At the r2SCANh level, LaHfTaO6 [P312] shows a cell volume per atom of 14.3 Å³ per atom.
At the r2SCAN meta-GGA level, FeMoN2 [P6_3/mmc] shows a cell volume per atom of 9.7 Å³ per atom.
According to r2SCAN meta-GGA, Ca3YTe4 [P4/mmm] has a cell volume per atom of 31.4 Å³ per atom.
According to r2SCAN meta-GGA, Zn13Sb8As2 [C2] has a cell volume per atom of 22.7 Å³ per atom.
According to HSE06 hybrid DFT, YN [P6_3/mmc] has a cell volume per atom of 17.0 Å³ per atom. As measured, YN (Fm-3m) has a volume of 14.65 Å³/atom (diffraction).
At the optB86b-vdW level, 1T-TiSe2 shows a cell volume per atom of 21.5 Å³ per atom. Experimentally, it has a volume of 21.60 Å³/atom (diffraction).
At the r2SCAN+rVV10 level, TlGa5Te8 [I-4m2] shows a cell volume per atom of 32.0 Å³ per atom.
At the r2SCAN meta-GGA level, Cs5TlSc2(BO3)4 [P-1] shows a cell volume per atom of 19.0 Å³ per atom.
At the r2SCAN meta-GGA level, CaZn9Al2 [I4_1/amd] shows a cell volume per atom of 16.0 Å³ per atom.
According to r2SCAN+rVV10, Ag3InGa2Se6 [I-4] has a cell volume per atom of 25.5 Å³ per atom.
At the r2SCAN meta-GGA level, Ag2Te3 [R-3m] shows a cell volume per atom of 25.9 Å³ per atom.
According to r2SCAN+rVV10, NF3·HF [Cm] (non-spin-polarized) has a cell volume per atom of 12.2 Å³ per atom.
At the r2SCANh level, SrGa2As2O [P6_3mc] shows a cell volume per atom of 21.3 Å³ per atom.
At the r2SCAN meta-GGA level, Fe2CoNi5 [I4/mmm] shows a cell volume per atom of 10.8 Å³ per atom.
According to r2SCAN+rVV10, V2Mo2O11 [P1] has a cell volume per atom of 13.2 Å³ per atom.
At the r2SCAN+rVV10 level, Zn3GeP2Se2 [P-4m2] shows a cell volume per atom of 21.0 Å³ per atom.